Calculations on Ga6PAs5 [C2] (uniaxial strain ε = +3% along [100]) with r2SCAN meta-GGA yield an atomic volume of 22.6 Å^3/atom.
With MACE-MPA-0 (machine-learned potential), we obtain for V8CrMo [C2/m] a formation energy from the elements of -0.04 eV per atom.
With r2SCAN meta-GGA, we obtain for PbSi6CGe6 [Cm] (ε_biax = +1% in the (001) plane) a calculated bandgap of 0.00 eV.
Calculations on Sc2SbSe [Pmmn] with PET-OMAD-S (machine-learned potential) yield a formation energy from the elements of -1.33 eV per atom.
With HSE06 hybrid DFT, we obtain for AgBGe4N4 [P-43m] a lowest q = 0 optical phonon frequency ν_opt (minus sign if imaginary) of -34.68 cm^-1.
Calculations on Ba2MnTaO6 [Fm-3m] with DFT (PBEsol) yield a calculated bandgap of 0.00 eV.
With PET-MAD-S 1.6 (machine-learned potential), we obtain for Y3RuPb3Ge2 [P-62m] a B_0 of 76 GPa.
Calculations on Cr3Si-type Mo3Sn with HSE06 hybrid DFT yield a formation energy from the elements of 0.05 eV per atom.
With DFT (PBEsol), we obtain for Pb2Zn2SeTe3 [P3m1] a formation energy from the elements of -0.27 eV per atom.
Calculations on In2GaTeSe2 [Cm] (-1% uniaxial strain along [100]) with HSE06+D3 yield a calculated minimum direct band gap of 1.312 eV.
Calculations on Hf3Co2Pd2Si5 [Pmm2] with BEEF-vdW yield a D(E) averaged from about 0.4 eV below to about 0.4 eV above E_F of 0.443 states/eV per atom.
Calculations on CsNa2NbO4 [I-42m] with WC yield an electron effective mass of 0.62 m_e.
With HLE16, we obtain for Sr3In2O6 [I4/mmm] (ε_biax = -1.5% in the (001) plane) a calculated minimum direct band gap of 2.891 eV.
With SevenNet-0 (machine-learned potential), we obtain for Sr2Cu3O5 [Cmmm] (-0.8% uniaxial strain along [100]) a strain energy per atom of 0.453 meV atom⁻¹ and an axial stress under uniaxial loading (tensile positive) of -1.343 GPa.
With HSE06+D3, we obtain for CCl3F3Si [C2/m] (uniaxial strain ε = +0.8% along [100]) a distance from Cl to its farthest first-shell neighbor of 2.010 angstrom.
With DFT (PBEsol), we obtain for Cu3Al [P6_3/mmc] (ε_biax = -1.5% in the (10-10) plane) a D(E) averaged from about 0.2 eV below to about 0.2 eV above E_F of 0.308 states/eV per atom, a strain energy per atom of 4.129 meV atom⁻¹ and a direction-averaged in-plane stress σ_ip (positive for tension) of -3.832 GPa.
With SOGGA11, we obtain for LaCrCl2F4 [I4/mmm] (-1% biaxial strain in the (001) plane) a highest spin moment of any atom of 2.769 μ_B, a spin-orbit-induced magnetic anisotropy energy (positive for an easy axis) of 0.003 meV atom⁻¹, an E_MCA/V (easy axis positive) of 0.023 MJ/m³ and an element-resolved orbital moment for the most magnetic element of -0.044 μ_B.
With r2SCAN meta-GGA, we obtain for cubic Laves phase NbCr2 ([110] axis strained by +2%, remaining dimensions unchanged) a D(E) averaged from about 0.2 eV below to about 0.2 eV above E_F of 1.023 states/eV per atom, a strain energy per atom of 5.250 meV atom⁻¹ and an axial stress under uniaxial loading (tensile positive) of 6.346 GPa.
Calculations on CrTi2NbN4 [R3m] with r2SCAN meta-GGA yield a mass density of 6.347 g/cm^3, an average nearest-neighbor distance ⟨d_NN⟩ of 2.109 angstrom, an a of 3.012 angstrom, a unit cell dimension c of 29.63 angstrom and a ⟨d⟩ from the Ti site to its 6 NNs of 2.120 angstrom.
With PBEsol+DMFT, we obtain for RbIn2TiCl6 [R3] (+1.5% biaxial strain in the (0001) plane) a maximum long-time d-shell magnetic moment in the paramagnetic phase of 0.990 μ_B and a largest instantaneous d-shell magnetic moment of 1.386 μ_B.
With HSE06 hybrid DFT, we obtain for AlB2-type MnB2 [P6/mmm] (remark: not the ground state; doubtful: it relaxed to a cell whose proportions differ from the given one's by over 8%) a D(E) averaged from about 0.2 eV below to about 0.2 eV above E_F of 0.293 states/eV per atom, a spin polarisation near the Fermi level of 24.70 % and a highest spin moment of any atom of 3.987 μ_B. Experiment gives it an ordered moment of 2.6 μB (powder, for Mn, neutron diffraction).
With DFT (PBEsol), we obtain for Cr3Ge [Fm-3m] (remark: doubtful) a Debye temperature from elastic constants of 425.1 K.
With HSE06 hybrid DFT, we obtain for Li2MgCoN2 [R3m] (remark: not the ground state) a magnetic moment per atom of 0.50 μB/atom.
With HSE06 hybrid DFT, we obtain for TaNb4 [I4/m] (remark: doubtful: it includes the strain energy of another functional's geometry) a formation energy from the elements of 0.00 eV per atom.
Calculations on MnRu4Sn3 [I4/mmm] with HSE06 hybrid DFT yield an atomic volume of 15.6 Å^3/atom.
Calculations on WCoNi6 [P4/mmm] with HSE06 hybrid DFT yield a D(E) averaged from about 0.2 eV below to about 0.2 eV above E_F of 0.293 states/eV per atom, a spin polarisation near the Fermi level of 42.05 % and a highest spin moment of any atom of 2.416 μ_B.
With r2SCAN meta-GGA, we obtain for Rb2KCu3Sb2 [R-3m] a mass density of 4.363 g/cm^3, an average nearest-neighbor distance ⟨d_NN⟩ of 2.976 angstrom, an a of 6.240 angstrom, a unit cell dimension c of 21.81 angstrom and a ⟨d⟩ from the Cu site to its 2 NNs of 2.516 angstrom.
Calculations on La2BiAlO6 [I4/m] with HSE06 hybrid DFT yield an atomic volume of 13.5 Å^3/atom.
Calculations on Cd2SnCuO4 [Imm2] with r2SCAN+rVV10 yield an atomic volume of 14.8 Å^3/atom.
Calculations on CuPtNiGa [P4/nmm] with HSE06 hybrid DFT yield a lowest q = 0 optical phonon frequency ν_opt (minus sign if imaginary) of 86.12 cm^-1.
With DFT (PBEsol), we obtain for Ti6Ga2N [Fm-3m] (remark: without LO-TO splitting) a maximum zone-center phonon frequency (no LO-TO splitting) of 591 cm^-1.
With r2SCAN meta-GGA, we obtain for V2MoO8 [C2/m] an atomic volume of 12.5 Å^3/atom. In the lab, V2MoO8 (Cmm2) shows a volume of 13.18 Å³/atom (diffraction).